Computed values

Ca2Ag3Au (R-3m), on the lattice of Ca2Pd3Au | PET-OMat-S (machine-learned potential) (remark: without LO-TO splitting) | highest optical phonon frequency at Γ 242 cm^-1
Ti2V2GeSi (P4mm) | MACE-MPA-0 (machine-learned potential) (remark: without LO-TO splitting) | highest optical phonon frequency at Γ 363 cm^-1
Ti2CoPb (F-43m) | EAM (force field) (remark: without LO-TO splitting) | highest optical phonon frequency at Γ 204 cm^-1
XeF2 (xenon(II) fluoride) (I4/mmm), at 2 GPa | rVV10 (remark: without LO-TO splitting) | highest optical phonon frequency at Γ 457 cm^-1
Pb2HfOS3 (Immm), in the Ba2HfOS3 lattice | HSE (remark: doubtful: two programs disagree under PBEsol; without LO-TO splitting) | highest optical phonon frequency at Γ 359 cm^-1
Ta3CrMo2 (P4/mmm), in the Ta3WMo2 lattice | GGA-PBEsol (remark: without LO-TO splitting) | highest optical phonon frequency at Γ 247 cm^-1
SrMgZnGa2 (I-4m2), biaxially strained by +1.5% in the (110) plane | r²SCAN (remark: without LO-TO splitting) | highest optical phonon frequency at Γ 240 cm^-1
PbGe5Si2 (Pmm2) | HSE (remark: without LO-TO splitting) | highest optical phonon frequency at Γ 402 cm^-1
CaMoN2 (P63/mmc) | PET-MAD-S 1.6+D3(BJ) (machine-learned potential) (remark: without LO-TO splitting) | highest optical phonon frequency at Γ 748 cm^-1
Cs3Li2Br5 (Imm2) | PET-OMAD-S (machine-learned potential) (remark: without LO-TO splitting) | highest optical phonon frequency at Γ 353 cm^-1
Ti2Sn (P6_3/mmc), at 12 GPa | HSE12 (remark: without LO-TO splitting) | highest optical phonon frequency at Γ 338 cm^-1
TiSn3S6Te2 (P3m1), -4.5% uniaxial strain along [11-20], other dimensions held | rVV10 (remark: without LO-TO splitting) | highest optical phonon frequency at Γ 340 cm^-1
SrMg2P2O8 (P-3) | r2SCAN+D4 (remark: without LO-TO splitting) | highest optical phonon frequency at Γ 1197 cm^-1
Na2LiTlI4 (Cmmm), biaxially strained by -0.5% in the (010) plane | LDA (remark: without LO-TO splitting) | highest optical phonon frequency at Γ 216 cm^-1
Ga5PAs4 (I-4m2), biaxially strained by +1.6% in the (001) plane | HSE (remark: without LO-TO splitting) | highest optical phonon frequency at Γ 352 cm^-1
MoPd6Zn (P4/mmm) | MACE-MPA-0 (machine-learned potential) (remark: without LO-TO splitting) | highest optical phonon frequency at Γ 211 cm^-1
hexagonal close-packed nickel | HSE (remark: doubtful: the cell isn't fully relaxed; without LO-TO splitting) | highest optical phonon frequency at Γ 298 cm^-1
rutile tin(IV) oxide, biaxially strained by -2.4% in the (100) plane | HSE (remark: without LO-TO splitting) | highest optical phonon frequency at Γ 791 cm^-1; vs experiment: unstrained SnO2 (rutile (cassiterite), P42/mnm): highest zone-centre phonon 773 cm⁻¹ (Raman)
KAgC2 (P4/mmm) | LDA (remark: without LO-TO splitting) | highest optical phonon frequency at Γ 2001 cm^-1; vs experiment: highest zone-centre phonon 1963 cm⁻¹ (Raman)
B2AsSb (R3m) | MACE-MPA-0 (machine-learned potential) (remark: without LO-TO splitting) | highest optical phonon frequency at Γ 512 cm^-1
LuNi2Si2 (I4/mmm), under uniaxial strain of +2% in the [100] direction, other dimensions fixed | r²SCAN (remark: without LO-TO splitting) | highest optical phonon frequency at Γ 415 cm^-1
CsNaCd2As2 (P-3m1) | PET-OMat-S+D3(BJ) (machine-learned potential) (remark: doubtful: it relaxed to a cell whose proportions differ from the given one's by over 8%; without LO-TO splitting) | highest optical phonon frequency at Γ 201 cm^-1
NbBSe (R-3m) | rVV10 (remark: without LO-TO splitting) | highest optical phonon frequency at Γ 624 cm^-1
LiICl2 (P6_3/mmc) | r²SCAN (remark: without LO-TO splitting) | highest optical phonon frequency at Γ 298 cm^-1